DFT results

With HSE06, we obtain for NaTlTcF₆ (P3̄1c) a calculated bandgap of 4.3 eV.
In experiments on Mo3Os (Pm-3n), the band gap is 0 eV (A15, a metal, no gap). Calculations on A15 Mo3Os (Pm-3n) with r2SCAN yield a calculated bandgap of 0.0 eV.
Calculations on SrRh2F11 (I4/mcm) with HSE06 yield a calculated bandgap of 0.5 eV.
With r2SCAN, we obtain for intermetallic La$_{4}$PdIn (C2/c) a calculated bandgap of 0.0 eV.
Calculations on cesium titanium sulfide (Cs$_{2}$TiS$_{3}$) (Cmcm) with HSE06 yield a calculated bandgap of 2.2 eV.
Calculations on intermetallic YCu$_{4}$Zn (F-43m) with r2SCAN yield a calculated bandgap of 0.0 eV.
With r2SCAN, we obtain for intermetallic LaYCo$_{2}$ (Amm2) a calculated bandgap of 0.0 eV.
With HSE06, we obtain for Rb$_{5}$TaS$_{4}$F$_{2}$ (Amm2) a calculated bandgap of 4.0 eV.
Calculations on calcium iridium oxide (Ca$_{3}$IrO$_{6}$) (R-3) with GW (G0W0@r2SCAN) yield a calculated bandgap of 2.2 eV.
Calculations on PaSe$_{2}$S (P2$_{1}$/m) with HSE06 yield a calculated bandgap of 0.0 eV.
With r2SCAN+rVV10, we obtain for Ra$_{3}$Sb$_{2}$S$_{8}$ (P-3m1) a calculated bandgap of 1.8 eV.
Experimentally, U3Rh3Sb4 (I-43d) has a band gap of 0 eV (metallic, no gap). Calculations on U3Rh3Sb4 (I-43d) with HSE06 yield a calculated bandgap of 0.0 eV.
Calculations on ordered Rb$_{0.5}$K$_{1.5}$RuO$_{4}$ (P-3m1) with HSE06 yield a calculated bandgap of 2.6 eV.
Calculations on intermetallic Zr$_{2}$RhAu$_{6}$ (C2/m) with r2SCAN yield a calculated bandgap of 0.0 eV.
Calculations on rubidium manganese iodide (Rb$_{2}$MnI$_{6}$) (Fm-3m) with HSE06 yield a calculated bandgap of 0.0 eV.
With GW (G0W0@r2SCAN), we obtain for Ca(H2PO4)2·H2O (P-1) a calculated bandgap of 9.3 eV.
With HSE06, we obtain for C$_{20}$H$_{12}$CuN$_{2}$O$_{4}$ (C2/c) a calculated bandgap of 3.4 eV.
With HSE06, we obtain for Sr2CuPdO5 (Cmc21) a calculated bandgap of 1.4 eV.
With r2SCAN, we obtain for intermetallic Ca$_{6}$Pd$_{5}$Pt (Cmmm) a calculated bandgap of 0.0 eV.
Calculations on barium aluminum phosphide (Ba$_{3}$AlP$_{3}$) (P2$_{1}$/c) with r2SCAN+rVV10 yield a calculated bandgap of 1.5 eV.
With r2SCAN, we obtain for intermetallic CaIrIn$_{2}$Ga$_{2}$ (Pmma) a calculated bandgap of 0.0 eV.
Calculations on Pt7InAs2 (I4/mmm) with r2SCAN yield a calculated bandgap of 0.0 eV.
With r2SCAN+rVV10, we obtain for scandium telluride (Sc$_{5}$Te$_{6}$) (P-3m1) a calculated bandgap of 0.0 eV.
With HSE06, we obtain for barium lanthanum gold selenide (BaLaAuSe$_{3}$) (Cmcm) a calculated bandgap of 2.1 eV.